RbVP2S7 (C2) by TM -> largest on-site spin moment 1.763 Bohr magnetons
beta-MoMgO4 (C2/m, no. 12), Ge atom occupying an O lattice site (site 2 of 5), 1 out of 32 by HSE (remark: doubtful: two programs disagree under PBEsol) -> largest on-site spin moment 0.440 Bohr magnetons
rhombohedral Fe2O3 (R-3c, no. 167) by HSE -> largest on-site spin moment 0.949 Bohr magnetons [experiment: ordered moment = 4.9 μB (α, for Fe, 4.2 K)]
InCrO3 (Pnma) by PBEsol+SOC (remark: not the ground state) -> largest on-site spin moment 2.783 Bohr magnetons, largest absolute orbital contribution to an atom's magnetic moment 0.030 Bohr magnetons [experiment: ordered moment = 2.5 μB (for Cr, 1.5 K, neutron powder diffraction)]
K2MnI5Cl (I4mm) by GGA-PBEsol -> largest on-site spin moment 3.146 Bohr magnetons
(11-20)-oriented trigonal BiMnCsCl6 surface (P312, no. 149), 13.7 Å thick by AM05 -> largest on-site spin moment 4.502 Bohr magnetons
tetragonal NiPt5Fe4 (P4/mmm, no. 123) by HSE (remark: doubtful: the cells may be in different spin or electronic states, so their differences needn't come from the stated change) -> largest on-site spin moment 3.449 Bohr magnetons
tetragonal NpOI (P4/nmm, no. 129), 2D form, thickness of 3 layers by sX-LDA -> largest on-site spin moment 3.991 Bohr magnetons
Fr2Ni3S4 (Fmmm), (110) surface, 5.1 Å film by HISS -> largest on-site spin moment 0.843 Bohr magnetons
(11-20)-oriented trigonal PtIrBaO6 surface (P312, no. 149), 7.9 Å thick by r²SCAN -> largest on-site spin moment 0.835 Bohr magnetons
cubic NiUBa2O6 (Fm-3m, no. 225) by PBEsol+SOC -> largest on-site spin moment 1.445 Bohr magnetons, largest absolute orbital contribution to an atom's magnetic moment 0.193 Bohr magnetons
monoclinic VCa2O3 (C2/m, no. 12) by r²SCAN -> largest on-site spin moment 2.315 Bohr magnetons